First-principles data

PBE gives Nb1 O9 Ru2 Sr3 (#65) (ε_biax = -1% in the (001) plane) a magnetic moment per atom of 0.20 Bohr magnetons per atom.
PBEsol gives O2 Se1 V2 (#109) (pressurized to 3 GPa) a magnetic moment per atom of 0.29 Bohr magnetons per atom.
PW91 gives Co1 Fe1 Ni1 Pt1 (#47) a magnetic moment per atom of 1.41 Bohr magnetons per atom. Measurements on Fe0.25Co0.25Ni0.25Pt0.25 (alloy, Fm-3m) find a saturation moment per atom of 1.456 μB (50 K, isothermal magnetization curve).
LDA gives Fe1 Pt1 (#166) a magnetic moment per atom of 1.59 Bohr magnetons per atom. Measurements on Fe1 Pt1 (P4/mmm) find a saturation moment per atom of 1.7 μB (magnetization).
LDA predicts that Al1 Ni2 Ru1 (#225) (in the unit cell of MnNi₂Al) has a magnetic moment per atom of 0.22 Bohr magnetons per atom.
PBEsol gives Bi2 Fe1 Ni1 O6 (#146) (+2.25% axial strain in the [0001] direction) a magnetic moment per atom of 0.40 Bohr magnetons per atom.
WC gives C14 Laves phase TiFe₂ (#194) a magnetic moment per atom of 0.32 Bohr magnetons per atom.
PBEsol gives Ba3 Fe1 N3 (#176) a magnetic moment per atom of 0.00 Bohr magnetons per atom.
r2SCAN gives C2 Na2 Ni1 O6 (#148) a magnetic moment per atom of 0.00 Bohr magnetons per atom.
revPBE predicts that Co1 Fe1 Ni2 (#216) has a magnetic moment per atom of 1.41 Bohr magnetons per atom.
PBE gives Mn1 Pt1 Si1 (#216) a magnetic moment per atom of 1.02 Bohr magnetons per atom. As measured, Mn1 Pt1 Si1 (orthorhombic TiNiSi-type, Pnma) has a saturation moment per atom of 1 μB (in a saturating field, 2 K, pulsed-field magnetisation up to 600 kOe).
PBE gives Ni1 O4 W1 (#13) (AFM, alternating (100) planes) a magnetic moment per atom of 0.00 Bohr magnetons per atom.
PBEsol predicts that a two-dimensional structure of S8 Sn3 V1 (biaxial strain ε∥ = +0.75%) (remark: doubtful: the cells may be in different spin or electronic states, so their differences needn't come from the stated change) has a magnetic moment per atom of 0.08 Bohr magnetons per atom.
PBE gives Ir1 Li1 O6 Sr3 (#167) (ε_biax = +0.5% in the (0001) plane) a magnetic moment per atom of 0.18 Bohr magnetons per atom.
r2SCAN gives Cr1 F5 Fe1 (#2) a magnetic moment per atom of 0.00 Bohr magnetons per atom.
HSEsol predicts that Nb1 O4 V1 (#7) has a magnetic moment per atom of 0.33 Bohr magnetons per atom.